Simulation summary

VTa$_{4}$N$_{5}$ (#187) was studied in PET-OMat-S (machine-learned potential), where its V/N equals 11 A^3/atom.
Within PBEsol, AlTlPAs (#160) is found to have a V/N of 25 A^3/atom.
WMoS$_{4}$ (#187) was studied in LDA, where its V/N equals 17 A^3/atom.
Within SevenNet-l3i5 (machine-learned potential), Heusler TiMnCo$_{2}$ (#225) is found to have a V/N of 13 A^3/atom.
Within AM05, MgZnO2 (R-3m) is found to have a V/N of 10 A^3/atom.
Within PBEsol, Bi$_{2}$Pt$_{2}$ZrSr (#160) ((0001) in-plane biaxial strain of +0.75%) is found to have a V/N of 25 A^3/atom.
Within PBEsol, epsilon-FeSi (#198) is found to have a V/N of 11 A^3/atom.
Mg$_{3}$PSb (#25) was studied in PET-OMAD-S (machine-learned potential), where its V/N equals 25 A^3/atom.
Measurements on unstrained Zn2As2O7 (C2/c) find a volume of 12.13 Å³/atom (240 K, diffraction). Within PET-OMat-S+D3(BJ) (machine-learned potential), Zn$_{2}$As$_{2}$O$_{7}$ (#12) ((100) in-plane biaxial strain of +1.5%) is found to have a V/N of 12 A^3/atom.
SiGe (#164) (-4.5% [0001] uniaxial strain) was studied in LDA, where its V/N equals 20 A^3/atom.
AlB2As3 (P-6m2) was studied in PBE+D3(BJ), where its V/N equals 17 A^3/atom.
Experimentally, Ga2Se3 (Cc) has a volume of 24.56 Å³/atom (diffraction). Within PBE+D3(BJ), Ga$_{2}$Se$_{3}$ (#166) is found to have a V/N of 21 A^3/atom.
Within WC, Ag$_{2}$Mg (#63) (at 8 GPa) (remark: doubtful: this method may have relaxed the cell to another structure than the given one) is found to have a V/N of 16 A^3/atom.
When ZrSiO4 (I41/amd) is measured, the volume is 10.94 Å³/atom (diffraction). Within PW91, ZrSiO$_{4}$ (#65) is found to have a V/N of 11 A^3/atom.
In experiments on TaLuO4 (P2/c) at ambient pressure, the volume is 11.92 Å³/atom (diffraction). Within r2SCAN, TaLuO$_{4}$ (#115) (at 5 GPa) is found to have a V/N of 11 A^3/atom.
Within r2SCAN, Ga$_{4}$PAs$_{2}$Sb (#156) is found to have a V/N of 24 A^3/atom.